Computed values

Q: What does PBEsol give for aluminum niobate (P21/c)?
A: The cell parameter a is 4.811 Å, the lattice constant b is 4.863 Å, the lattice constant c is 4.817 Å, the calculated density is 5.421 g/cc, the average distance from each atom to its closest neighbor is 1.916 Å and the lattice angle β of the conventional cell is 91.78 deg.

Q: What does PBE give for Lu2Zr3Al3 (Amm2)?
A: The cell parameter a is 5.041 Å, the lattice constant b is 6.287 Å, the lattice constant c is 11.07 Å, the calculated density is 6.668 g/cc and the average distance from each atom to its closest neighbor is 3.014 Å.

Task: estimate the PBEsol result for SiGe (P3m1).
Answer: cell parameter a 3.921 Å, lattice constant c 9.603 Å, calculated density 3.924 g/cc and average distance from each atom to its closest neighbor 2.385 Å

Q: What does LDA give for MgZnO2 (P3m1) (under biaxial strain of -3% in the (0001) plane)?
A: The cell parameter a is 3.133 Å, the lattice constant c is 20.96 Å, the calculated density is 4.536 g/cc, the average distance from each atom to its closest neighbor is 1.931 Å, the minimum distance from O to its nearest neighbors is 1.918 Å and the longest O bond length in the first coordination shell is 1.949 Å.

Task: estimate the PBE result for In3Ga3B2N8 (P3m1).
Answer: cell parameter a 3.215 Å, lattice constant c 21.25 Å, calculated density 6.000 g/cc and average distance from each atom to its closest neighbor 1.850 Å

Q: What does PBE+U give for CdV2B2O7 (R-3c)?
A: The cell parameter a is 4.999 Å and the lattice constant c is 49.07 Å.

Task: estimate the PBE result for SnPb5Si2 (P3m1) (under 3 GPa).
Answer: cell parameter a 4.524 Å, lattice constant c 15.17 Å, calculated density 7.481 g/cc, average distance from each atom to its closest neighbor 2.694 Å, minimum distance from Pb to its nearest neighbors 2.728 Å and longest Pb bond length in the first coordination shell 2.987 Å

Q: What does r²SCAN+rVV10 give for Mo3VSe4Te4 (Cm) (+1% axial strain in the [100] direction)?
A: The cell parameter a is 27.91 Å, the lattice constant b is 3.432 Å, the lattice constant c is 5.954 Å, the calculated density is 6.929 g/cc, the average distance from each atom to its closest neighbor is 2.582 Å and the minimum distance from Se to its nearest neighbors is 2.493 Å.

Q: What does PBE give for Nb3W2Mo (P3m1) (-1.6% axial strain in the [11-20] direction)?
A: The cell parameter a is 4.568 Å, the lattice constant c is 5.646 Å, the calculated density is 12.21 g/cc, the average distance from each atom to its closest neighbor is 2.767 Å, the minimum distance from W to its nearest neighbors is 2.761 Å and the longest W bond length in the first coordination shell is 2.845 Å.

Task: estimate the PBE result for PbCdS2 (R3m) (under 4 GPa).
Answer: cell parameter a 4.103 Å, lattice constant c 46.12 Å, calculated density 5.687 g/cc, average distance from each atom to its closest neighbor 2.602 Å, minimum distance from Pb to its nearest neighbors 2.742 Å and longest Pb bond length in the first coordination shell 2.953 Å

Q: What does PBEsol give for Mg2PdZn (P4/mmm)?
A: The cell parameter a is 3.209 Å, the lattice constant c is 6.335 Å, the calculated density is 5.611 g/cc, the average distance from each atom to its closest neighbor is 2.744 Å, the minimum distance from Pd to its nearest neighbors is 2.719 Å and the longest Pd bond length in the first coordination shell is 2.719 Å.

Q: What does PBE+D3(BJ) give for Bi2SSeTe (R3m) (under biaxial strain of -0.5% in the (0001) plane)?
A: The cell parameter a is 4.150 Å, the lattice constant c is 28.83 Å, the calculated density is 7.606 g/cc, the average distance from each atom to its closest neighbor is 2.944 Å, the minimum distance from S to its nearest neighbors is 2.960 Å and the longest S bond length in the first coordination shell is 2.999 Å.

Task: estimate the PBE result for FeNi5 (P-3m1) (under 2 GPa).
Answer: cell parameter a 2.487 Å, lattice constant c 12.22 Å, calculated density 8.864 g/cc, average distance from each atom to its closest neighbor 2.482 Å, minimum distance from Fe to its nearest neighbors 2.487 Å and longest Fe bond length in the first coordination shell 2.499 Å

Q: What does PBEsol give for TlGaPAs (Pmm2) (+0.75% biaxial strain in the (001) plane)?
A: The cell parameter a is 4.112 Å, the lattice constant b is 4.154 Å, the lattice constant c is 5.838 Å, the calculated density is 6.329 g/cc, the average distance from each atom to its closest neighbor is 2.473 Å and the minimum distance from Tl to its nearest neighbors is 2.592 Å.

Q: What does PBE+D3(BJ) give for WMoS4 (C2/m) (under 3 GPa)?
A: The cell parameter a is 24.09 Å, the lattice constant b is 3.127 Å, the lattice constant c is 5.417 Å, the calculated density is 6.814 g/cc and the average distance from each atom to its closest neighbor is 2.393 Å.

Task: estimate the PBE+D3(BJ) result for demicheleite-(Br) (bismuth sulfobromide) (Pnma) (under biaxial strain of -1.5% in the (100) plane).
Answer: cell parameter a 8.257 Å, lattice constant b 3.994 Å, lattice constant c 9.582 Å, calculated density 6.747 g/cc, average distance from each atom to its closest neighbor 2.768 Å and minimum distance from Bi to its nearest neighbors 2.635 Å
When BiSBr (Pnma) is measured, a = 8.02, b = 4.01, c = 9.7 Å (diffraction, on the paper's own axes). When unstrained BiSBr (Pnma) is measured, the density is 6.83 g/cm³ (298 K, X-ray).